DFT results

A neutral Pb interstitial in PbRuTeO6 (space group P312) (27-atom cell, from the pure elements) was studied in BEEF-vdW (remark: doubtful: it includes the strain energy of another functional's geometry), where its formation energy equals 1.40 eV. Ba5O4 (space group I4/m) was studied in PBEsol, where its lowest ω_opt(Γ) (< 0 if imaginary) equals 72.81 cm^-1. A cobalt dopant on a platinum site in tetragonal La2ScPt2 (space group P4/mbm) (1 out of 12) was studied in MS0 (remark: doubtful: it includes the strain energy of another functional's geometry), where its energy of substitution equals 2.59 eV. A neutral B interstitial in W3MoRu12 (space group Pmm2) (32-atom cell, from the pure elements) was studied in rev-vdW-DF2 (remark: doubtful: it includes the strain energy of another functional's geometry), where its formation energy equals 0.23 eV. monoclinic Mg3SnSTeSe2 (space group Cm) was studied in PBEsol, where its ΔE_f equals -0.95 eV atom⁻¹. Hf3Zn3N (space group Fd-3m) was studied in r2SCAN, where its lattice parameter a equals 11.94 Å. A neutral Sr vacancy in Sr2Zn3Ga5 (space group P-4m2) (30-atom cell, from the pure elements) was studied in LDA (remark: doubtful: it includes the strain energy of another functional's geometry), where its formation energy equals 3.85 eV. Within r2SCAN, RbVBr3 (space group P63/mmc) is found to have a magnetization M of 0.60 μB per atom. monoclinic ferrous tantalate (space group C2/m) was studied in r2SCAN+rVV10, where its magnetization M equals 0.44 μB per atom. Within LDA, trigonal NiCuSn2 (space group P-3m1) is found to have a near-Fermi-level density of states (DOS, window half-width ≈ 0.4 eV) of 0.419 states/eV per atom. A neutral vacancy on the strontium sublattice (site 1 of 2) in rhombohedral NaSr2InBr6 (space group R3) (supercell of 30 atoms) was studied in HSE06, where its mean radial displacement of the defect's first coordination shell (positive outward) equals 0.191 Å and its largest atomic shift in the host crystal equals 0.755 Å. Within HSE06, monoclinic CaLaIrZn (space group C2) is found to have a near-Fermi-level density of states (DOS, window half-width ≈ 0.4 eV) of 0.530 states/eV per atom. A freestanding sheet of monoclinic Hf2SeTe3 (space group Pm) (3 ML) was studied in r2SCAN+D3(BJ), where its cleaving energy equals 0.36 J m⁻². An arsenic dopant on a phosphorus site (next to 2 P and 2 W) in monoclinic WP4 (space group C2/c) (1 out of 24) was studied in HSE12, where its near-Fermi-level density of states (DOS, window half-width ≈ 0.4 eV) equals 0.049 states/eV per atom. Within r2SCAN, Au12Ag3Zn (space group P4/mmm) is found to have a lattice parameter a of 4.123 Å and a c of 16.24 Å. Within HSE06, orthorhombic Ga7BIn4P8As4 (space group Fmm2) is found to have a theoretical band gap of 1.47 eV. A bismuth dopant on an antimony site in orthorhombic Pd5Cu2Sb (space group Fmmm) (1 out of 4) was studied in HSE06, where its energy of substitution equals 0.80 eV. Within r2SCAN+rVV10, Pt substituting for Pd (site 2 of 3) in Pd3Au2Cu3 (space group Pmmm) (1 in 12) is found to have an energy of substitution of 0.08 eV. A tungsten dopant on a molybdenum site in hexagonal TiMoN2 (space group P63/mmc) (1 out of 8) was studied in r2SCAN, where its lattice parameter a equals 2.861 Å, its c equals 11.13 Å, its average distance from the impurity site to the 6 nearest atoms equals 2.136 Å and its change in average atomic volume equals 0.094 %. Within WC, the (001) surface of MoCr (space group Fd-3m) (12.0 Å film) (remark: doubtful) is found to have a work function Φ of 3.46 eV. Within SevenNet-l3i5 (machine-learned potential), a sulfur dopant on an iodine site in a sheet of strontium hydride iodide (1 out of 8) is found to have an energy of substitution of 0.64 eV. Within mBEEF, Cs2LiCrBr6 (space group P-3m1) is found to have a magnetization M of 0.30 μB per atom. The (110) surface of Ga2SiS (space group I-42d) (9.8 Å film) was studied in BEEF-vdW, where its theoretical minimum direct band gap equals 1.111 eV. A freestanding sheet of trigonal BeTlSbCl6 (space group P3) (2 ML) was studied in HSE12s (remark: doubtful), where its ionization potential (IP) equals 5.13 eV. The (100) facet of monoclinic Sn2MnTe4 (space group C2/m) (13.5 Å slab) was studied in HSE12 (remark: doubtful: this k-mesh is coarse for a metal), where its work function Φ equals 4.73 eV. Within BEEF-vdW, the (010) surface of Sc6Ge2PTe3 (space group C2/m) (11.8 Å film) (remark: doubtful: it includes the strain energy of another functional's geometry) is found to have a surface energy of 1.14 J m⁻². tetragonal MgLa2Al7 (space group P-4m2) was studied in HSE06, where its near-Fermi-level density of states (DOS, window half-width ≈ 0.4 eV) equals 0.395 states/eV per atom. The (010) facet of monoclinic CoPTe (space group P21/c) (11.5 Å slab) was studied in HSE06, where its ionization potential (IP) equals 5.01 eV. Within MACE-MPA-0+D3(BJ) (machine-learned potential), Sb4S3Te3 (space group P2/m) is found to have an average volume per atom of 27.7 Å3/atom. tetragonal calcium silicon nitride (space group I-42d) was studied in PET-OMat-S (machine-learned potential), where its average volume per atom equals 12.3 Å3/atom. In the lab, CaSiN2 (Pbca) shows a volume of 12.11 Å³/atom (150 K, diffraction). Within LDA, trigonal Ti2NbAl3 (space group P-3m1) is found to have a near-Fermi-level density of states (DOS, window half-width ≈ 0.2 eV) of 0.663 states/eV per atom. Within SevenNet-l3i5 (machine-learned potential), the (110) facet of tetragonal ZrTi4Co (space group P4/mmm) (8.3 Å slab) is found to have a surface energy of 1.24 J m⁻².